Calculated properties

| compound | space group | case | measured | method | result |
|---|---|---|---|---|---|
| NaCu2NbS4 | Ama2 | - | volume 23.40 Å³/atom (150 K, diffraction) | r2SCAN | cell volume per atom 23.9 Å³ per atom |
| MgLaAsI2 | #156 | - | - | r2SCAN+rVV10 | electron effective mass for density of states calculations 2.18 m_0; electron effective mass in the lightest direction 0.78 m_0; maximum directional electron effective mass 1.32 m_0; vertical energy gap from the conduction band edge to the next band up 1.18 eV; hole DOS mass 3.22 m_0; minimum eigenvalue of the hole effective-mass tensor 0.61 m_0 |
| La4Ge3 | #220 | - | - | r2SCAN+rVV10 | cell volume per atom 29.1 Å³ per atom |
| Ag3KO2 | #46 | - | - | r2SCAN | ΔH_f -0.51 eV atom⁻¹ |
| MgCrF6 | R-3 | - | - | r2SCAN+U | calculated E_gap 1.04 eV |
| NaO2H3 | Pna21 | - | NaO2H3 (Pbca): formation enthalpy -732.7 kJ/mol (298 K) | a learned potential, on a structure that the potential relaxed and DFT didn't | volume of the MLFF-optimized structure without DFT optimization 8.77 Å³ per atom; ΔE_f with both energy and relaxation from an ML potential instead of DFT -1.315 eV atom⁻¹; MLIP energy above competing phases (MLIP-relaxed structure, no DFT relaxation) 25 meV/atom |
| Th2CO2 | #164 | temperature: 300 | - | r2SCAN | max. principal κ_L (300 K, BTE, r2SCAN) 6.70 W m⁻¹ K⁻¹; lattice contribution to the thermal conductivity at 300 K (directional average, single isotope per element, r2SCAN + BTE) 6.67 W m⁻¹ K⁻¹; τ_4ph⁻¹/τ_tot⁻¹ for heat-carrying modes (r2SCAN-BTE, T = 300 K) 11 %; thermal-conductivity-weighted median phonon mean free path at 300 K from r2SCAN BTE calculations 21.2 nm |
| TiLi3SbO6 | #5 | - | - | r2SCAN | ΔE vs. competing phases 61 meV/atom |